Computed values

r2SCAN+rVV10 predicts that VMo7S16 (space group P-6m2) has a volume per atom of 17.9 Å³ per atom.
SCAN gives rhombohedral Ba₂Ag₂Te₃ (space group R-3m) a volume per atom of 34.6 Å³ per atom.
r2SCAN predicts that monoclinic Pb₁₆Zn₄Ti₄Nb₇SbO₄₈ (space group Cm) has a volume per atom of 13.5 Å³ per atom.
In experiments on Fe2B (I4/mcm), the volume is 9.24 Å³/atom (diffraction). r2SCAN predicts that tetragonal Fe2B (space group I4/mcm) has a volume per atom of 9.1 Å³ per atom.
r2SCAN+rVV10 gives Ba12PtAu6 (space group R-3) a volume per atom of 42.2 Å³ per atom.
r2SCAN gives orthorhombic La₂In₃Sn₃ (space group Pmmm) a volume per atom of 27.4 Å³ per atom.
r2SCAN gives scheelite-type NaTcO4 (space group I41/a) a volume per atom of 13.6 Å³ per atom.
r2SCAN gives orthorhombic Y₄PtS₂ (space group Cmcm) a volume per atom of 23.8 Å³ per atom.
PBEsol gives tetragonal VNi₈ (space group I4/mmm) a volume per atom of 10.5 Å³ per atom.
r2SCAN gives BaPd5 (space group P6/mmm) a volume per atom of 19.4 Å³ per atom.
r2SCAN predicts that tetragonal Zr₄RhCd (space group P4/mmm) has a volume per atom of 20.9 Å³ per atom.
r2SCAN+U gives K2MgNiF6 (space group P4/mmm) a volume per atom of 12.8 Å³ per atom.
r2SCAN+U predicts that triclinic MgCdZnMnTi₄O₁₂ (space group P1) has a volume per atom of 10.8 Å³ per atom.
r2SCAN predicts that hexagonal BaRh₃Ga₂ (space group P6/mmm) has a volume per atom of 18.3 Å³ per atom.
r2SCAN gives HePd28Au20 (space group P4/mmm) (no spin) a volume per atom of 15.8 Å³ per atom.
As measured, CdGa2S4 (I-4) has a volume of 22.37 Å³/atom (diffraction). HSE06 gives defect chalcopyrite CdGa2S4 (space group I-4) a volume per atom of 23.1 Å³ per atom.
r2SCAN predicts that orthorhombic Cs₂MgBr₄ (space group Pnma) has a volume per atom of 40.3 Å³ per atom.
As measured, Ba4GeAs4 (P-43n) has a volume of 33.56 Å³/atom (diffraction). r2SCAN gives cubic Ba₄GeAs₄ (space group P-43n) a volume per atom of 34.0 Å³ per atom.
optB86b-vdW predicts that ScAl16Sb15O48 (space group R3) has a volume per atom of 14.0 Å³ per atom.
r2SCAN+rVV10 predicts that Y3AlS6 (space group Cmc21) has a volume per atom of 22.6 Å³ per atom.
r2SCAN gives orthorhombic CaAl₅ (space group Cmcm) a volume per atom of 20.2 Å³ per atom.
r2SCAN+rVV10 predicts that monoclinic Ag₄Hg₃Sn₂Se₉ (space group Cm) has a volume per atom of 27.9 Å³ per atom.
HSE06 predicts that Li2MgSnS4 (space group I-4) has a volume per atom of 22.3 Å³ per atom.
r2SCAN predicts that monoclinic NdCoC₂ (space group Cc) has a volume per atom of 12.9 Å³ per atom.